Computed values

Crystal, Space group, System, Theory, Remark, Result, experimental value
rock-salt LiH, -, -, PBE0, -, mean atomic volume 8 Å3/atom, volume = 8.16 Å³/atom (diffraction)
rock-salt CrN, -, -, AM05, -, bulk elastic modulus 279 GPa, "bulk modulus = 257 GPa (powder, 300 K, synchrotron X-ray diffraction in a large-volume press)"
rock-salt AgBr, Fm-3m, -, BLYP, -, frequency of the q = 0 transverse optical mode 49.5 cm-1, zone-centre TO phonon = 80 cm⁻¹ (infrared reflectivity oscillator fit)
B1 MnO, -, on the r2SCAN+U structure, G0W0 from r²SCAN, -, theoretical minimum direct energy gap 3.27 eV, -
Ca2CuO3, "Immm, #71", -, vdW-DF2, -, longitudinal velocity of sound 6.73 km/s; v_T 3.76 km/s; Debye temperature T_D 511 K, "Debye temperature = 521 K (single crystal, calorimetric, heat capacity)"
hcp Tm, -, -, BLYP, 4f moments left out, net spin moment 0.0 μB per atom, saturation moment per atom = 7.14 μB (low-temperature saturation magnetization)
phenacite (Be2SiO4), -, -, BEEF-vdW, -, lattice parameter along the a axis 12.603 Å; length of lattice vector c 8.341 Å, "a = 12.472, c = 8.252 Å (phenacite)"
EuMg2Sb2, "P-3m1, #164", -, revPBE+D3, -, enthalpy of formation -0.7 eV per atom, -
GdScS3, "Pnma, #62", -, BEEF-vdW, -, lattice parameter along the a axis 7.084 Å; b lattice parameter 9.608 Å; length of lattice vector c 6.470 Å, "a = 7.036, b = 9.457, c = 6.383 Å (diffraction, on the paper's own axes)"
Ce3Ga3Ge2O10S3, "P-62c, #190", -, LDA, -, spin magnetic moment μ_S on the cerium atom 0.88 μ_B, -
PbTaSe2, P-6m2, -, optB88-vdW, -, mean atomic volume 25 Å3/atom, volume = 23.96 Å³/atom (diffraction)
rhombohedral PrAlO3, -, -, r²SCAN+D4, -, single-crystal elastic constant C33 437 GPa; single-crystal elastic constant C44 132 GPa; single-crystal elastic constant C66 116 GPa, -
elpasolite Cs2NaBiCl6, -, -, r2SCAN, -, lattice parameter along the a axis 10.894 Å, "a = 10.839 Å (cubic double perovskite, single crystal, 300 K, X-ray diffraction)"
zircon-type ErVO4, -, -, BEEF-vdW, 4f levels left out, theoretical minimum direct energy gap 2.90 eV, -
FeSi-type CrSi, -, -, "MACE-MPA-0 (a learned potential that was trained on PBE), at its own relaxed structure and not DFT's", -, mean atomic volume 13 Å3/atom, volume = 12.33 Å³/atom (diffraction)
Ni2TiAl, Fm-3m, -, BEEF-vdW, -, enthalpy of formation -0.6 eV per atom, -
jalpaite (Ag3CuS2), -, -, PBEsol, -, enthalpy of formation 0.0 eV per atom, -
K2Mo3O10, C2/c, -, r2SCAN, -, lattice parameter along the a axis 14.011 Å; b lattice parameter 7.930 Å; length of lattice vector c 8.904 Å; angle β between lattice vectors a and c 98.98 deg, -
Re2Al, "I4/mmm, #139", -, r²SCAN0, -, mean atomic volume 14 Å3/atom, -
Nb3Au, Pm-3n, -, LAK, -, longitudinal velocity of sound 5.03 km/s; v_T 2.58 km/s; Debye temperature T_D 320 K, "Debye temperature = 280 K (A15, calorimetric)"
MgAl2O4 spinel, Fd-3m, -, MS2, -, mean atomic volume 9 Å3/atom, volume = 9.87 Å³/atom (diffraction)
zinc-blende GaP, "F-43m, #216", -, MS2, -, longitudinal velocity of sound 6.27 km/s; v_T 3.72 km/s; Debye temperature T_D 446 K, "longitudinal speed of sound = 6.32 km/s (298 K), transverse speed of sound = 3.75 km/s, Debye temperature = 450 K (zincblende)"
KInSe2, "C2/c, #15", -, BLYP, -, mean atomic volume 36 Å3/atom, volume = 31.17 Å³/atom (diffraction)
terbium iron garnet (Tb3Fe5O12), -, -, BLYP, 4f levels left out, theoretical energy band gap 0.7 eV, -
B4C, Cm, -, vdW-DF2, -, theoretical energy band gap 3.2 eV, "B4C (R-3m): band gap = 2.09 eV (boron carbide, exact stoichiometry not stated; later revised value)"
YAu2, "I4/mmm, #139", -, r²SCAN+rVV10, -, lattice parameter along the a axis 3.702 Å; length of lattice vector c 8.987 Å, "a = 3.691, c = 8.959 Å (MoSi2 type)"
bcc Nb, -, -, HSE06, -, net spin moment 0.0 μB per atom, -
α-Li3BO3, -, -, PBE0, -, theoretical minimum direct energy gap 7.98 eV, -
CsNbB2O6, "Pmn2_1, #31", -, HSE06+D3, -, enthalpy of formation -2.6 eV per atom, -
cubic RbBH4, "F-43m, #216", -, r2SCAN, -, mean atomic volume 14 Å3/atom, -
CsH2PO4, P21/m, -, "revTPSS, Reuss's bound, as under hydrostatic pressure", -, bulk elastic modulus 18 GPa, -
cubic Laves phase HfMo2, -, -, r²SCAN+D4, -, mean atomic volume 18 Å3/atom, volume = 17.97 Å³/atom (diffraction)